Computed values

Within DFT-HSE06, Zn3SSe2 (space group P3m1) is found to have a calculated widest band gap in the vicinity of the Fermi level of 2.556 eV and a calculated gap between the highest occupied and lowest unoccupied levels of 2.556 eV.
The (11-20) face of hexagonal Sc2Al (space group P63/mmc) (9.8 Å film) was studied in DFT-PBE, where its density of states within about 0.2 eV of the Fermi energy equals 1.248 states/eV per atom.
orthorhombic ZrTaMo2Si8 (space group C222) was studied in DFT-PBEsol, where its formation enthalpy equals -0.53 eV/atom.
The (100) face of orthorhombic ordered Ta0.5Nb0.5N (space group Imm2) (7.3 Å film) was studied in WC (remark: doubtful: it includes the strain energy of another functional's geometry), where its specific surface energy equals 3.46 J/m2.
Within DFT-PBEsol, rhombohedral ordered K2Se0.5Te0.5 (space group R-3m) (remark: without LO-TO splitting) is found to have a maximum zone-center phonon frequency (no LO-TO splitting) of 127 cm^-1.
A free-standing 2D crystal of monoclinic ordered W0.5Mo0.5O2Br2 (space group Pm) (1 layer) was studied in optB88-vdW, where its calculated min. direct gap equals 0.820 eV.
Within DFT-PBE, a neutral phosphorus-on-molybdenum antisite defect (P_Mo) in hexagonal MoNiP (space group P-62m) (27-atom cell, from the pure elements) (remark: doubtful: it includes the strain energy of another functional's geometry) is found to have a formation energy of 2.29 eV.
A neutral Al vacancy in Zr3Ta3Al2C4 (space group P-3m1) (36-atom cell, from the pure elements) was studied in DFT-r2SCAN, where its formation energy equals 3.53 eV.
The (0001) face of corundum-type gallium oxide (6.7 Å film) was studied in r2SCAN+rVV10 (remark: doubtful: it includes the strain energy of another functional's geometry), where its specific surface energy equals 1.41 J/m2.
In experiments on S (Fddd), the volume is 25.76 Å³/atom (298 K, diffraction). trigonal sulfur (space group P3221) was studied in DFT (LDA), where its volume equals 20.8 Å3/atom.
A lutetium-for-barium substitution (Lu_Ba) (site 1 of 3) in monoclinic Ba3CdF8 (space group Pm) (1 in 6) was studied in PBE+D3 (remark: doubtful: it includes the strain energy of another functional's geometry), where its ΔE_sub equals -0.42 eV.
The (110) surface of zinc-blende AlP (space group F-43m) (9.7 Å film) was studied in DFT (LDA) (remark: doubtful: it includes the strain energy of another functional's geometry), where its specific surface energy equals 1.12 J/m2.
Within DFT-r2SCAN, a lithium-for-magnesium substitution (Li_Mg) in trigonal CaMg2Bi2 (space group P-3m1) (1 in 12) is found to have a lattice parameter along the a axis of 4.733 angstrom, a c-axis length of 7.696 angstrom, an average distance from the impurity site to the 4 nearest atoms of 2.918 angstrom and a volume change per atom of -0.580 %.
Within PET-OMAD-S (machine-learned potential), hexagonal niobium diselenide (space group P63/mmc) (remark: doubtful: it includes the strain energy of another functional's geometry) is found to have a formation enthalpy of -0.88 eV/atom.
Within MACE-MPA-0 (machine-learned potential), the (11-20) face of rhombohedral ordered GaAs0.8Sb0.2 (space group R3m) (4.1 Å film) is found to have a specific surface energy of 0.47 J/m2.
Within DFT-PBE, trigonal selenium (space group P3121) (under -0.8% of biaxial strain in the (0001) plane) is found to have a calculated gap between the highest occupied and lowest unoccupied levels of 0.168 eV.
Within DFT-PBE, rhombohedral ordered Mg0.5Cd0.5S0.5Se0.5 (space group R3m) is found to have a density of 3.896 g/cc, a ⟨d_NN⟩ of 2.520 angstrom and a mean nearest-neighbour (NN) distance of cadmium for a coordination number of 4 of 2.606 angstrom.
Within PBE0@PBE, the (110) face of antifluorite rubidium selenide (17.2 Å film) is found to have an ionization energy of 4.42 eV.
A free-standing 2D crystal of rhombohedral ordered In0.5Ga0.5Se0.5Te0.5 (space group R3m) (1 layer) was studied in DFT-HSE06 (remark: doubtful), where its electron affinity (EA) equals 4.11 eV.
Within DFT-r2SCAN, a neutral selenium vacancy (V_Se) (site 1 of 4) in orthorhombic ordered W0.25Mo0.75Se2 (space group Pmm2) (24-atom cell) is found to have a calculated widest band gap in the vicinity of the Fermi level of 0.311 eV and a calculated gap between the highest occupied and lowest unoccupied levels of 0.311 eV.
Within DFT-HSE06, a neutral germanium-on-silicon antisite defect (Ge_Si) (next to 1 Ge and 3 Sn) in monoclinic ordered Sn0.25Ge0.375Si0.375 (space group Pm) (32-atom cell) is found to have a calculated widest band gap in the vicinity of the Fermi level of 0.216 eV and a calculated gap between the highest occupied and lowest unoccupied levels of 0.216 eV.
A free-standing 2D crystal of rhombohedral antimony telluride (space group R-3m) (3 layers) was studied in r2SCAN+rVV10, where its ionization energy equals 4.60 eV.
Y2AlSi2 (space group Immm) was studied in PET-OMAD-S (machine-learned potential), where its formation enthalpy equals -0.80 eV/atom.
Within DFT-PBEsol, a boron-for-carbon substitution (B_C) (site 1 of 4) in monoclinic Hf2ZrC3 (space group P2/m) (8.33% B) is found to have a density of states within about 0.4 eV of the Fermi energy of 0.178 states/eV per atom.
Within DFT-PBE, rhombohedral ordered Al0.5In0.5GaO3 (space group R3) is found to have a mean high-frequency relative permittivity of 4.317, a n_∞ (orientational average) of 2.078 and a birefringence (n_e − n_o) of -0.026.
Within DFT-PBEsol, a cerium-for-lanthanum substitution (Ce_La) in orthorhombic LaMnSi2 (space group Cmcm) (under -1% of biaxial strain in the (010) plane, 1 in 8) is found to have a ΔE_sub of 0.07 eV.
monoclinic CsAg2Cl2Br (space group P21/m) was studied in DFT-PBEsol, where its formation enthalpy equals -0.97 eV/atom.
rhombohedral ScAlAs2 (space group R-3m) was studied in rSCAN, where its density of states within about 0.4 eV of the Fermi energy equals 0.150 states/eV per atom.
The (100) surface of Ni3Fe (space group Pmmn) (8.0 Å film) was studied in PW91, where its density of states within about 0.2 eV of the Fermi energy equals 1.017 states/eV per atom, its degree of spin polarisation around E_F equals -68.82 % and its maximum spin magnetic moment on a single atom equals 2.918 μB.
Within revPBE, the (001) face of orthorhombic ordered ScTa0.5Nb0.5O4 (space group Immm) (6.8 Å film) is found to have an ionization energy of 6.66 eV.
The (110) surface of HfTiN2 (space group P4/mmm) (4.3 Å film) was studied in DFT-PBE (remark: doubtful: it includes the strain energy of another functional's geometry), where its specific surface energy equals 1.30 J/m2.
A neutral native tellurium interstitial (Te_i) in rhombohedral ScSbSeTe2 (space group R3m) (35-atom cell, from the pure elements) was studied in DFT (LDA) (remark: doubtful: it includes the strain energy of another functional's geometry), where its formation energy equals 2.20 eV.